Relaxed structures from a DFT study of Pt on B's site in BP (F-43m)

They can include metastable forms and reference structures, such as a clean host or a free molecule. Learned potentials proposed many of the starting structures, and made any amorphous part.

A periodic cell (B26P27Pt, charge +1), relaxed in r2SCAN with forces of up to 0.17 eV/Å left:
54
Lattice="-6.8043 0 6.8043 0 6.8043 6.8043 -6.8043 6.8043 0" pbc="T T T"
B -2.348 2.351 0.048
B -4.454 4.455 0.049
B -2.268 0.014 2.26
B -4.549 2.256 2.315
B -6.794 4.536 2.26
B -2.254 4.55 2.315
B -4.535 6.792 2.26
P -3.401 3.403 3.417
P -5.677 5.678 3.394
P -7.93 7.933 3.395
B -6.829 2.316 4.537
B -9.067 4.543 4.543
B -4.544 4.546 4.539
B -11.306 6.789 4.544
B -6.803 6.806 4.539
B -2.302 6.821 4.542
B -9.062 9.064 4.54
B -4.54 9.068 4.543
B -6.778 11.295 4.538
P -5.684 3.426 5.668
P -7.934 5.676 5.669
P -3.422 5.684 5.67
P -10.185 7.926 5.67
P -5.673 7.935 5.669
P -7.922 10.185 5.668
B -4.527 2.28 6.766
B -6.809 4.55 6.821
B -2.276 4.526 6.766
B -9.062 6.799 6.821
B -4.545 6.811 6.821
B -6.798 9.061 6.821
P -7.946 3.427 7.947
P -10.183 5.661 7.947
P -5.676 5.679 7.949
P -7.931 7.931 7.949
P -3.424 7.95 7.947
P -10.206 10.208 7.941
P -5.661 10.183 7.947
P -12.398 8.017 8.004
P -8.012 12.396 8.004
B -6.812 2.27 9.063
B -4.536 4.536 9.073
B -6.804 6.805 9.103
B -9.071 9.075 9.072
P -7.918 5.683 10.247
P -10.218 7.948 10.193
P -5.688 7.926 10.247
P -12.467 10.187 10.188
P -7.945 10.228 10.187
P -10.194 12.466 10.194
P -8.188 8.205 12.402
P -12.228 12.214 12.41
P -10.206 10.207 12.467
Pt -6.808 6.809 13.361

A periodic cell (B26P27Pt, charge +3), relaxed in r2SCAN:
54
Lattice="-6.8043 0 6.8043 0 6.8043 6.8043 -6.8043 6.8043 0" pbc="T T T"
Pt -6.817 6.795 0.077
B -2.304 0.029 2.283
B -0.038 2.298 2.288
B -2.282 4.525 2.256
B -4.517 6.76 2.283
P -3.411 3.394 3.386
P -5.69 5.668 3.405
P -7.936 7.926 3.404
B -4.544 0.03 4.516
B -6.776 2.266 4.516
B -2.279 2.259 4.52
B -4.543 4.53 4.52
B -0.046 4.523 4.516
B -6.814 6.797 4.533
B -2.279 6.76 4.514
B -4.546 9.068 4.543
P -5.686 3.419 5.655
P -7.944 5.667 5.66
P -3.434 5.671 5.655
P -10.193 7.923 5.656
P -5.682 7.926 5.66
P -7.94 10.174 5.655
B -4.515 2.291 6.745
B -2.307 4.497 6.744
B -6.813 4.538 6.795
B -9.078 6.793 6.795
B -4.548 6.801 6.795
B -6.813 9.056 6.796
B -2.291 9.084 6.798
B -4.531 11.314 6.798
P -7.947 3.412 7.913
P -10.204 5.659 7.912
P -5.683 5.671 7.919
P -7.943 7.922 7.918
P -3.422 7.934 7.912
P -5.679 10.181 7.913
P -10.216 10.198 7.964
P -12.306 8.12 8.098
P -8.127 12.274 8.098
B -4.558 4.542 9.066
B -6.813 6.797 9.055
B -9.068 9.052 9.066
B -4.54 9.067 9.059
B -6.784 11.296 9.092
P -7.945 5.664 10.169
P -5.682 7.929 10.17
P -10.21 7.954 10.207
P -12.464 10.212 10.211
P -7.966 10.185 10.211
P -10.221 12.444 10.208
B -9.08 11.33 11.347
P -8.078 8.068 12.326
P -12.354 12.332 12.328
P -10.216 10.199 12.465

A periodic cell (B26P27Pt, charge -1), relaxed in r2SCAN with forces of up to 0.36 eV/Å left:
54
Lattice="-6.8043 0 6.8043 0 6.8043 6.8043 -6.8043 6.8043 0" pbc="T T T"
B -4.531 2.27 2.281
B -6.795 4.544 2.307
B -9.057 6.81 2.303
B -4.536 6.815 2.302
B -6.798 9.082 2.306
P -3.394 3.411 3.415
P -5.662 5.678 3.428
P -7.93 7.948 3.428
B -6.815 2.319 4.508
B -11.294 6.793 4.509
B -9.066 4.543 4.555
B -4.524 4.543 4.57
B -6.796 6.813 4.567
B -9.068 9.083 4.57
P -5.674 3.403 5.679
P -7.934 5.677 5.685
P -3.382 5.691 5.681
P -10.21 7.935 5.681
P -5.657 7.949 5.685
P -7.918 10.223 5.68
B -9.092 2.31 6.804
B -11.305 4.512 6.804
B -6.799 4.542 6.826
B -9.071 6.809 6.827
B -4.521 6.817 6.827
B -11.357 9.061 6.821
B -6.793 9.084 6.827
B -9.04 11.368 6.821
P -7.935 3.399 7.944
P -10.217 5.675 7.943
P -5.662 5.68 7.949
P -7.931 7.946 7.95
P -3.374 7.951 7.943
P -5.658 10.228 7.945
P -10.198 10.214 7.95
P -12.45 7.981 8.074
P -7.947 12.449 8.075
B -9.061 4.552 9.085
B -6.796 6.813 9.094
B -9.063 9.08 9.091
B -11.334 11.349 9.09
P -7.931 5.678 10.222
P -10.211 7.937 10.205
P -5.661 7.948 10.222
P -12.477 10.203 10.205
P -7.92 10.227 10.206
P -10.187 12.492 10.205
B -9.103 6.832 11.313
B -13.582 11.307 11.312
B -11.33 9.084 11.359
P -8.117 8.149 12.323
P -12.28 12.28 12.323
P -10.198 10.215 12.5
Pt -6.797 6.812 13.446

A periodic cell (B26P27Pt, charge -1, atomic moments summing to 1.2 μB), relaxed in r2SCAN with forces of up to 0.20 eV/Å left:
54
Lattice="-6.8043 0 6.8043 0 6.8043 6.8043 -6.8043 6.8043 0" pbc="T T T"
B -2.311 2.332 0.027
B -4.477 4.49 0.027
B -4.538 2.265 2.298
B -6.802 4.54 2.285
B -9.064 6.808 2.284
P -3.394 3.411 3.415
P -5.668 5.683 3.399
P -7.924 7.943 3.399
B -6.822 2.321 4.538
B -11.296 6.786 4.537
B -6.77 11.304 4.538
B -9.062 4.547 4.553
B -4.533 4.552 4.553
B -6.796 6.813 4.551
B -9.059 9.074 4.553
B -4.53 9.079 4.553
P -5.669 3.418 5.676
P -7.93 5.681 5.68
P -3.394 5.685 5.677
P -10.198 7.941 5.678
P -5.663 7.945 5.68
P -7.923 10.208 5.676
B -6.797 4.551 6.827
B -9.063 6.812 6.826
B -4.53 6.814 6.826
B -11.317 9.102 6.815
B -6.795 9.075 6.827
B -9.079 11.329 6.815
P -7.933 3.413 7.95
P -10.201 5.676 7.949
P -3.392 7.95 7.949
P -10.198 10.215 7.934
P -5.66 10.213 7.949
P -5.663 5.682 7.958
P -7.929 7.944 7.958
P -12.394 8.03 8.027
P -8.003 12.4 8.027
B -9.054 4.557 9.102
B -11.333 6.818 9.089
B -6.796 6.813 9.108
B -13.595 9.086 9.089
B -9.067 9.083 9.091
B -11.329 11.347 9.091
P -7.923 5.684 10.248
P -10.211 7.938 10.204
P -5.669 7.942 10.248
P -12.474 10.201 10.202
P -7.923 10.229 10.202
P -10.185 12.492 10.204
B -9.1 6.84 11.341
P -8.142 8.174 12.366
P -12.254 12.256 12.367
P -10.198 10.215 12.487
Pt -6.796 6.813 13.412

A periodic cell (B26P27Pt, charge -3), relaxed in r2SCAN with forces of up to 0.20 eV/Å left:
54
Lattice="-6.8043 0 6.8043 0 6.8043 6.8043 -6.8043 6.8043 0" pbc="T T T"
B -4.542 2.261 2.28
B -6.822 4.542 2.28
B -9.055 6.789 2.276
B -4.514 6.813 2.336
B -6.799 9.103 2.332
P -3.398 3.407 3.406
P -5.671 5.668 3.4
P -7.938 7.941 3.4
B -9.075 4.537 4.545
B -6.781 11.297 4.528
B -4.533 4.548 4.561
B -6.805 6.806 4.551
B -9.066 9.071 4.559
B -4.536 9.075 4.561
P -5.662 3.394 5.667
P -7.942 5.672 5.673
P -3.386 5.687 5.673
P -10.232 7.948 5.665
P -5.665 7.944 5.682
P -7.927 10.212 5.668
Pt -6.632 0.135 6.717
B -6.805 4.526 6.817
B -9.091 6.808 6.816
B -4.535 6.805 6.823
B -11.309 9.114 6.824
B -6.809 9.068 6.824
B -4.524 11.312 6.796
B -9.04 11.365 6.831
P -7.938 3.381 7.945
P -10.241 5.673 7.943
P -5.669 5.667 7.946
P -7.948 7.937 7.946
P -3.386 7.941 7.938
P -10.175 10.24 7.919
P -5.671 10.218 7.941
P -7.922 12.474 7.985
P -12.31 8.12 8.172
B -9.059 4.556 9.078
B -6.801 6.809 9.094
B -9.078 9.075 9.093
B -11.338 11.339 9.094
P -7.935 5.674 10.23
P -10.206 7.917 10.226
P -5.663 7.949 10.225
P -12.492 10.208 10.22
P -7.929 10.207 10.199
P -10.203 12.492 10.196
B -9.096 6.844 11.339
B -6.836 9.1 11.33
B -11.327 13.578 11.328
P -12.336 12.295 12.341
P -8.076 8.086 12.363
P -10.204 10.208 12.495
B -9.089 9.092 13.598

A periodic cell (B26P27Pt, charge -2, atomic moments summing to 0.7 μB), relaxed in r2SCAN with forces of up to 0.22 eV/Å left:
54
Lattice="-6.8043 0 6.8043 0 6.8043 6.8043 -6.8043 6.8043 0" pbc="T T T"
B -4.536 2.266 2.278
B -6.809 4.542 2.299
B -9.061 6.797 2.297
B -4.527 6.828 2.303
B -6.784 9.087 2.303
P -3.394 3.41 3.408
P -5.664 5.681 3.407
P -7.928 7.945 3.407
B -6.824 2.316 4.521
B -11.299 6.784 4.519
B -9.068 4.542 4.555
B -4.529 4.546 4.56
B -6.797 6.812 4.558
B -9.064 9.078 4.56
B -4.527 9.082 4.556
P -5.668 3.402 5.677
P -7.934 5.677 5.682
P -3.382 5.684 5.678
P -10.212 7.942 5.679
P -5.66 7.947 5.682
P -7.925 10.223 5.676
B -9.088 2.305 6.803
B -11.31 4.515 6.804
B -6.797 4.542 6.825
B -9.071 6.812 6.825
B -4.522 6.814 6.825
B -11.33 9.09 6.837
B -6.796 9.083 6.824
B -9.066 11.341 6.837
P -7.931 3.394 7.945
P -10.221 5.679 7.944
P -3.372 7.947 7.944
P -10.198 10.216 7.938
P -5.662 10.23 7.945
P -5.661 5.679 7.953
P -7.932 7.947 7.953
P -7.976 12.422 8.048
P -12.413 8.015 8.062
B -9.057 4.555 9.083
B -6.797 6.812 9.099
B -9.065 9.082 9.095
B -11.332 11.348 9.095
P -7.932 5.677 10.233
P -10.207 7.931 10.21
P -5.662 7.948 10.231
P -12.482 10.207 10.211
P -7.917 10.225 10.209
P -10.188 12.498 10.207
B -9.1 6.842 11.325
B -13.573 11.307 11.327
P -8.106 8.133 12.334
P -12.293 12.292 12.334
P -10.199 10.214 12.5
Pt -6.785 6.822 13.458

A periodic cell (B26P27Pt, atomic moments summing to 0.6 μB), relaxed in r2SCAN with forces of up to 0.20 eV/Å left:
54
Lattice="-6.8043 0 6.8043 0 6.8043 6.8043 -6.8043 6.8043 0" pbc="T T T"
B -2.32 2.334 0.025
B -4.476 4.483 0.025
B -4.54 2.266 2.295
B -6.793 4.541 2.282
B -9.065 6.818 2.281
B -4.536 6.804 2.28
B -6.807 9.081 2.283
P -3.397 3.409 3.414
P -5.67 5.68 3.411
P -7.931 7.942 3.412
B -6.819 2.32 4.519
B -9.067 4.544 4.547
B -11.298 6.795 4.522
B -4.534 9.077 4.547
B -4.534 4.546 4.555
B -6.8 6.811 4.553
B -9.065 9.077 4.555
P -5.68 3.416 5.672
P -7.935 5.677 5.675
P -3.402 5.69 5.674
P -10.198 7.932 5.674
P -5.665 7.944 5.676
P -7.919 10.207 5.673
B -4.541 2.27 6.791
B -6.805 4.548 6.822
B -2.254 4.549 6.792
B -9.066 6.806 6.823
B -4.534 6.816 6.823
B -6.796 9.074 6.822
P -7.941 3.414 7.944
P -10.201 5.67 7.943
P -5.67 5.682 7.948
P -7.931 7.94 7.948
P -3.399 7.952 7.944
P -10.202 10.214 7.943
P -5.66 10.207 7.943
P -12.424 8.001 8.039
P -7.981 12.424 8.04
B -9.061 4.553 9.099
B -6.8 6.81 9.098
B -9.068 9.079 9.079
B -11.338 11.347 9.079
P -7.927 5.682 10.233
P -10.214 7.946 10.197
P -5.674 7.94 10.232
P -12.471 10.197 10.195
P -7.934 10.229 10.194
P -10.19 12.479 10.197
B -9.106 6.826 11.326
B -13.585 11.303 11.324
P -8.162 8.187 12.353
P -12.242 12.238 12.353
P -10.202 10.212 12.48
Pt -6.799 6.814 13.382

A periodic cell (B26P27Pt, charge +2, atomic moments summing to 0.6 μB), relaxed in r2SCAN with forces of up to 0.12 eV/Å left:
54
Lattice="-6.8043 0 6.8043 0 6.8043 6.8043 -6.8043 6.8043 0" pbc="T T T"
B -0.028 2.283 2.273
B -2.275 4.531 2.275
B -4.527 6.772 2.272
P -3.411 3.394 3.396
P -5.688 5.669 3.396
P -7.939 7.925 3.396
B -4.528 0.008 4.522
B -6.804 2.283 4.519
B -2.273 2.256 4.526
B -4.549 4.532 4.526
B -0.019 4.506 4.519
B -6.813 6.797 4.532
B -2.294 6.781 4.522
B -4.548 9.063 4.54
P -5.69 3.415 5.657
P -7.944 5.667 5.661
P -3.431 5.672 5.658
P -10.195 7.921 5.658
P -5.683 7.926 5.661
P -7.937 10.178 5.657
B -4.525 2.282 6.754
B -6.815 4.538 6.803
B -2.297 4.507 6.754
B -9.075 6.793 6.803
B -4.552 6.8 6.803
B -6.811 9.055 6.803
B -2.319 9.109 6.815
B -4.503 11.288 6.815
P -7.95 3.412 7.923
P -10.201 5.657 7.922
P -5.684 5.67 7.929
P -7.942 7.923 7.928
P -3.426 7.936 7.923
P -5.677 10.181 7.923
P -10.215 10.199 7.95
P -12.349 8.071 8.062
P -8.082 12.327 8.062
B -4.553 4.535 9.066
B -6.813 6.797 9.073
B -2.296 6.821 9.076
B -9.074 9.058 9.065
B -4.547 9.062 9.079
B -6.795 11.311 9.078
P -7.939 5.667 10.198
P -10.215 7.947 10.2
P -5.687 7.926 10.198
P -12.47 10.197 10.198
P -7.961 10.2 10.197
P -10.216 12.45 10.2
B -9.078 11.334 11.344
P -8.134 8.126 12.351
P -12.297 12.271 12.351
P -10.216 10.198 12.463
Pt -6.813 6.797 13.543

A periodic cell (B63P64Pt, charge +1), relaxed in r2SCAN with forces of up to 0.15 eV/Å left:
128
Lattice="-9.0723 0 9.0723 0 9.0723 9.0723 -9.0723 9.0723 0" pbc="T T T"
B -4.546 4.543 0.002
B -6.789 6.803 0.013
B -2.281 0.024 2.282
B -6.803 4.535 2.268
B -2.259 4.51 2.26
B -9.061 6.803 2.285
B -4.522 6.787 2.272
B -9.054 11.345 2.31
B -6.694 9.049 2.379
P -3.4 3.393 3.4
P -5.667 5.665 3.405
P -7.923 7.936 3.429
P -10.196 10.205 3.421
B -4.536 0.017 4.536
B -9.07 4.543 4.525
B -4.535 4.524 4.537
B -0.003 4.54 4.544
B -11.337 6.808 4.538
B -2.269 6.788 4.524
B -4.536 9.064 4.535
B -11.337 11.338 4.542
B -6.796 11.337 4.549
B -6.8 6.787 4.55
B -9.065 9.065 4.55
P -5.672 3.393 5.672
P -7.939 5.659 5.678
P -3.404 5.666 5.668
P -10.202 7.936 5.678
P -5.671 7.937 5.672
P -12.469 10.208 5.676
P -7.936 10.208 5.679
P -10.204 12.476 5.675
B -2.378 9.055 6.693
B -6.791 0.024 6.789
B -6.812 4.511 6.812
B -2.267 4.536 6.805
B -13.605 6.807 6.806
B -9.071 6.794 6.809
B -4.547 6.788 6.802
B -11.336 9.069 6.808
B -6.806 9.066 6.807
B -13.603 11.338 6.807
B -9.071 11.339 6.808
B -4.55 11.339 6.796
B -6.809 13.617 6.809
P -7.953 3.374 7.947
P -10.206 5.662 7.939
P -5.679 5.66 7.938
P -12.467 7.936 7.942
P -7.94 7.934 7.94
P -3.425 7.94 7.922
P -14.724 10.204 7.948
P -10.204 10.207 7.941
P -5.678 10.209 7.935
P -12.47 12.475 7.94
P -7.939 12.477 7.939
P -10.204 14.743 7.94
Pt -9.083 0.207 9.061
B -9.072 4.519 9.072
B -4.529 4.539 9.067
B -11.336 6.794 9.073
B -6.808 6.794 9.071
B -2.279 6.808 9.059
B -13.595 9.065 9.079
B -9.072 9.067 9.072
B -4.548 9.067 9.066
B -15.838 11.344 9.087
B -11.337 11.339 9.073
B -6.807 11.34 9.072
B -2.316 11.355 9.051
B -9.071 13.61 9.073
P -10.195 3.373 10.192
P -12.466 5.659 10.205
P -7.94 5.662 10.204
P -14.716 7.936 10.221
P -10.205 7.934 10.204
P -5.678 7.937 10.202
P -12.466 10.207 10.209
P -7.941 10.207 10.203
P -3.418 10.207 10.194
P -14.718 12.491 10.22
P -10.205 12.477 10.205
P -5.673 12.477 10.203
P -12.483 14.742 10.209
P -7.939 14.743 10.206
P -10.287 16.925 10.299
P -16.77 10.267 10.451
B -9.074 6.794 11.336
B -4.54 6.808 11.337
B -11.338 9.065 11.338
B -6.807 9.069 11.336
B -13.596 11.337 11.348
B -9.072 11.34 11.337
B -4.54 11.338 11.337
B -15.873 13.61 11.344
B -11.335 13.617 11.336
P -10.206 5.659 12.465
P -12.472 7.937 12.473
P -7.943 7.937 12.465
P -14.691 10.206 12.526
P -10.209 10.209 12.464
P -5.676 10.208 12.468
P -16.998 12.492 12.501
P -12.471 12.485 12.469
P -7.94 12.477 12.47
P -14.743 14.747 12.474
P -10.207 14.742 12.482
P -12.486 17.004 12.486
B -6.808 6.808 13.604
B -9.079 9.067 13.595
B -11.348 11.339 13.593
B -6.807 11.338 13.603
B -13.609 13.613 13.608
P -10.221 7.94 14.718
P -12.528 10.209 14.688
P -7.951 10.207 14.724
P -14.748 12.485 14.746
P -10.219 12.499 14.709
P -17.009 14.743 14.734
P -12.475 14.748 14.741
P -14.731 17.004 14.729
B -9.094 11.358 15.824
B -9.083 6.807 15.865
B -11.346 13.611 15.87
P -10.456 10.295 16.754
P -16.921 16.927 16.93
P -12.506 12.498 16.997
P -14.734 14.742 17.009

A periodic cell (B63P64Pt, atomic moments summing to 0.6 μB), relaxed in r2SCAN with forces of up to 0.12 eV/Å left:
128
Lattice="-9.0723 0 9.0723 0 9.0723 9.0723 -9.0723 9.0723 0" pbc="T T T"
B -2.258 0.007 2.26
B -9.064 6.777 2.288
B -4.528 6.794 2.266
B -6.72 9.066 2.349
P -3.398 3.396 3.395
P -5.668 5.666 3.401
P -7.925 7.936 3.41
P -10.192 10.206 3.403
B -4.537 0.008 4.533
B -4.534 4.526 4.533
B -0.003 4.542 4.542
B -11.336 6.805 4.533
B -6.801 6.794 4.542
B -2.268 6.795 4.527
B -9.067 9.065 4.537
B -11.337 11.333 4.532
B -6.801 11.338 4.54
P -5.672 3.397 5.669
P -7.939 5.664 5.668
P -3.403 5.667 5.666
P -10.204 7.938 5.67
P -5.668 7.941 5.665
P -12.473 10.207 5.669
P -7.937 10.205 5.669
P -10.204 12.473 5.665
B -6.809 0.008 6.808
B -6.81 4.523 6.808
B -13.607 6.805 6.804
B -9.07 6.797 6.802
B -4.541 6.796 6.801
B -0.004 6.781 6.785
B -11.34 9.069 6.802
B -6.805 9.066 6.802
B -13.61 11.333 6.805
B -9.072 11.335 6.801
B -4.545 11.338 6.795
B -11.342 13.599 6.799
B -6.807 13.607 6.802
P -7.946 3.386 7.939
P -10.205 5.668 7.936
P -5.673 5.666 7.934
P -12.472 7.938 7.939
P -7.939 7.936 7.936
P -3.406 7.94 7.923
P -14.741 10.206 7.948
P -10.205 10.205 7.936
P -5.673 10.205 7.933
P -12.475 12.472 7.936
P -7.938 12.471 7.935
P -10.207 14.73 7.934
Pt -9.095 0.195 9.053
B -9.072 4.525 9.069
B -4.527 4.54 9.065
B -11.339 6.797 9.071
B -6.805 6.798 9.069
B -13.605 9.066 9.075
B -9.072 9.067 9.071
B -4.537 9.066 9.063
B -11.34 11.336 9.07
B -6.804 11.335 9.069
B -15.834 11.366 9.089
B -9.071 13.6 9.069
B -4.55 13.618 9.068
B -11.351 15.856 9.065
B -6.788 15.854 9.071
P -10.2 3.386 10.195
P -12.474 5.664 10.202
P -7.94 5.666 10.202
P -14.733 7.937 10.215
P -10.207 7.935 10.203
P -5.671 7.937 10.199
P -12.472 10.206 10.205
P -7.939 10.205 10.203
P -3.401 10.206 10.187
P -14.716 12.499 10.21
P -10.206 12.472 10.202
P -5.669 12.473 10.2
P -12.484 14.733 10.203
P -7.935 14.729 10.206
P -10.256 16.888 10.276
P -16.796 10.31 10.426
B -11.334 4.523 11.33
B -6.8 4.54 11.342
B -9.073 6.798 11.336
B -4.536 6.804 11.334
B -11.34 9.066 11.337
B -6.804 9.068 11.336
B -13.601 11.338 11.342
B -9.072 11.336 11.337
B -4.533 11.332 11.332
B -11.337 13.608 11.335
B -6.8 13.597 11.34
B -18.125 11.37 11.384
P -10.207 5.664 12.467
P -12.477 7.94 12.473
P -7.942 7.939 12.469
P -14.704 10.205 12.51
P -10.207 10.205 12.467
P -5.672 10.207 12.467
P -17.005 12.501 12.5
P -12.472 12.478 12.468
P -7.941 12.474 12.472
P -14.741 14.747 12.472
P -10.204 14.733 12.48
P -12.479 17.006 12.474
B -6.808 6.804 13.604
B -13.613 9.075 13.6
B -9.077 9.066 13.604
B -11.344 11.338 13.596
B -6.806 11.333 13.606
B -13.608 13.609 13.604
B -9.073 13.618 13.591
P -10.218 7.939 14.732
P -12.52 10.203 14.693
P -7.952 10.209 14.737
P -14.744 12.477 14.739
P -10.21 12.507 14.703
P -17.011 14.732 14.728
P -12.476 14.746 14.736
P -14.739 17.004 14.735
B -11.429 9.069 15.781
B -9.091 11.384 15.815
B -11.343 13.614 15.869
P -10.445 10.354 16.759
P -12.508 12.506 17.001
P -14.734 14.734 17.006
P -16.949 16.893 16.952
B -11.392 11.38 18.118

A periodic cell (B63P64Pt, charge +1), relaxed in r2SCAN with forces of up to 0.18 eV/Å left:
128
Lattice="-9.0723 0 9.0723 0 9.0723 9.0723 -9.0723 9.0723 0" pbc="T T T"
B -4.543 4.542 0.006
B -6.792 6.798 0.013
B -2.291 0.001 2.289
B -6.802 4.533 2.267
B -2.263 4.524 2.262
B -9.065 6.772 2.299
B -4.528 6.796 2.268
B -6.73 9.065 2.336
B -9.066 11.361 2.298
P -3.399 3.396 3.398
P -5.669 5.668 3.401
P -7.933 7.939 3.412
P -10.198 10.199 3.407
B -4.541 0.009 4.54
B -9.066 4.538 4.532
B -4.534 4.531 4.533
B -0.006 4.542 4.542
B -11.342 6.804 4.541
B -6.803 6.799 4.539
B -2.269 6.797 4.528
B -9.069 9.068 4.541
B -4.535 9.063 4.535
B -11.337 11.336 4.534
B -6.799 11.34 4.544
P -5.67 3.398 5.669
P -7.938 5.668 5.672
P -3.402 5.668 5.668
P -10.205 7.936 5.673
P -5.671 7.937 5.67
P -12.47 10.206 5.671
P -7.937 10.206 5.673
P -10.205 12.472 5.67
B -2.337 9.064 6.731
B -6.792 0.015 6.792
B -11.343 4.541 6.801
B -6.806 4.529 6.805
B -2.268 4.533 6.801
B -13.608 6.808 6.807
B -9.071 6.801 6.804
B -4.541 6.798 6.801
B -0.014 6.799 6.792
B -11.338 9.071 6.804
B -6.805 9.069 6.804
B -13.603 11.34 6.801
B -9.072 11.339 6.804
B -4.545 11.341 6.799
B -6.808 13.613 6.808
P -7.942 3.397 7.941
P -10.206 5.669 7.937
P -5.673 5.667 7.937
P -12.469 7.937 7.939
P -7.939 7.936 7.938
P -3.415 7.939 7.932
P -14.727 10.207 7.943
P -10.205 10.206 7.938
P -5.675 10.206 7.936
P -12.471 12.473 7.938
P -7.939 12.473 7.938
P -10.207 14.733 7.94
Pt -9.111 0.102 9.11
B -9.07 4.534 9.069
B -4.532 4.538 9.065
B -11.338 6.8 9.072
B -6.805 6.801 9.07
B -2.302 6.771 9.063
B -13.598 9.07 9.073
B -9.072 9.07 9.071
B -4.543 9.068 9.068
B -11.338 11.339 9.071
B -6.805 11.339 9.071
B -15.826 11.375 9.07
B -2.301 11.362 9.065
B -9.072 13.603 9.072
P -10.197 3.394 10.195
P -12.469 5.666 10.205
P -7.938 5.669 10.205
P -14.725 7.941 10.213
P -10.205 7.936 10.204
P -5.675 7.936 10.204
P -12.468 10.206 10.207
P -7.939 10.205 10.204
P -3.409 10.2 10.197
P -14.711 12.5 10.216
P -10.206 12.472 10.206
P -5.671 12.472 10.205
P -12.496 14.724 10.213
P -7.941 14.733 10.206
P -10.335 16.847 10.33
P -16.784 10.339 10.388
B -6.802 4.541 11.342
B -9.073 6.8 11.337
B -4.543 6.804 11.341
B -11.338 9.069 11.338
B -6.805 9.071 11.338
B -13.598 11.339 11.344
B -9.071 11.339 11.338
B -4.535 11.336 11.336
B -11.34 13.606 11.339
P -10.206 5.665 12.468
P -12.472 7.937 12.472
P -7.94 7.937 12.468
P -14.704 10.209 12.511
P -10.207 10.207 12.468
P -5.672 10.206 12.47
P -17.001 12.495 12.498
P -12.473 12.476 12.473
P -7.939 12.473 12.471
P -14.745 14.744 12.477
P -10.213 14.723 12.495
P -12.495 17.003 12.493
B -6.808 6.808 13.608
B -9.074 9.07 13.598
B -11.344 11.339 13.598
B -6.803 11.339 13.603
B -13.609 13.61 13.608
P -10.213 7.941 14.725
P -12.511 10.21 14.705
P -7.944 10.207 14.728
P -14.746 12.48 14.745
P -10.217 12.499 14.713
P -17.008 14.738 14.734
P -12.478 14.745 14.743
P -14.734 17.006 14.733
B -9.072 11.372 15.829
P -10.39 10.336 16.79
P -16.92 16.921 16.922
P -12.5 12.495 17
P -14.734 14.738 17.008

A periodic cell (B63P64Pt, charge -1), relaxed in r2SCAN with forces of up to 0.13 eV/Å left:
128
Lattice="-9.0723 0 9.0723 0 9.0723 9.0723 -9.0723 9.0723 0" pbc="T T T"
B -4.54 6.805 2.264
P -3.4 3.397 3.398
P -5.672 5.666 3.401
P -7.932 7.94 3.399
P -10.192 10.206 3.392
B -4.538 4.53 4.536
B -11.337 6.806 4.531
B -6.805 6.804 4.536
B -2.268 6.803 4.534
B -9.069 9.07 4.533
B -11.338 11.33 4.529
P -5.676 3.396 5.673
P -7.939 5.668 5.668
P -3.403 5.665 5.669
P -10.204 7.938 5.668
P -5.666 7.939 5.667
P -12.477 10.204 5.669
P -7.936 10.204 5.668
P -10.205 12.467 5.665
B -11.344 4.547 6.799
B -6.81 4.535 6.809
B -9.072 6.804 6.803
B -4.535 6.804 6.805
B -11.343 9.07 6.802
B -6.803 9.07 6.803
B -13.62 11.328 6.809
B -9.073 11.335 6.801
B -11.344 13.594 6.8
B -6.805 13.604 6.802
B -9.069 15.822 6.767
P -7.943 3.395 7.94
P -10.206 5.671 7.939
P -5.668 5.668 7.938
P -12.477 7.937 7.94
P -7.937 7.937 7.937
P -3.394 7.94 7.93
P -10.208 10.203 7.937
P -5.668 10.203 7.935
P -12.481 12.467 7.938
P -7.937 12.465 7.935
P -10.207 14.72 7.929
P -14.761 10.198 7.95
Pt -9.047 0.132 9.045
B -9.074 4.534 9.071
B -11.343 6.803 9.073
B -6.804 6.803 9.071
B -13.616 9.068 9.074
B -9.073 9.07 9.072
B -4.531 9.069 9.067
B -11.344 11.335 9.071
B -6.802 11.334 9.07
B -15.842 11.382 9.089
B -13.6 13.617 9.076
B -9.072 13.594 9.069
B -11.346 15.846 9.069
B -6.78 15.828 9.062
P -10.205 3.397 10.204
P -12.479 5.669 10.206
P -7.94 5.669 10.205
P -14.754 7.938 10.208
P -10.209 7.936 10.207
P -5.668 7.938 10.202
P -12.478 10.202 10.206
P -7.938 10.203 10.206
P -3.388 10.205 10.189
P -14.719 12.5 10.206
P -10.207 12.466 10.204
P -5.665 12.467 10.202
P -12.477 14.733 10.2
P -7.932 14.72 10.205
P -10.244 16.879 10.257
P -16.841 10.373 10.415
B -11.338 4.536 11.335
B -6.801 4.546 11.343
B -9.074 6.802 11.339
B -4.53 6.807 11.335
B -11.344 9.07 11.34
B -6.803 9.069 11.339
B -13.605 11.342 11.342
B -9.074 11.335 11.34
B -4.528 11.33 11.333
B -11.337 13.607 11.336
B -6.802 13.594 11.34
B -11.323 18.134 11.325
B -15.819 9.09 11.401
B -18.129 11.403 11.399
B -9.068 15.841 11.355
P -10.207 5.667 12.476
P -12.48 7.939 12.476
P -7.942 7.938 12.473
P -14.714 10.201 12.503
P -10.208 10.202 12.474
P -5.67 10.204 12.473
P -17.012 12.51 12.507
P -12.471 12.475 12.469
P -7.94 12.468 12.476
P -14.739 14.749 12.473
P -10.201 14.731 12.48
P -12.47 17.013 12.47
B -6.807 6.803 13.606
B -13.61 9.079 13.608
B -9.077 9.068 13.611
B -4.534 9.07 13.603
B -15.874 11.345 13.613
B -11.343 11.342 13.601
B -6.811 11.329 13.613
B -18.142 13.615 13.615
B -13.607 13.61 13.605
B -9.076 13.618 13.597
P -10.211 7.935 14.745
P -12.503 10.201 14.712
P -14.743 12.474 14.744
P -10.207 12.504 14.713
P -17.015 14.72 14.724
P -12.475 14.748 14.738
P -14.74 17.008 14.737
P -7.951 10.201 14.753
B -11.398 9.088 15.813
B -9.088 11.389 15.828
B -13.612 11.343 15.873
B -13.611 15.876 15.877
B -15.886 18.126 15.879
P -10.403 10.373 16.823
P -16.947 16.835 16.929
P -12.504 12.507 17.01
P -14.73 14.723 17.013
B -11.39 11.397 18.123
B -13.617 13.616 18.138
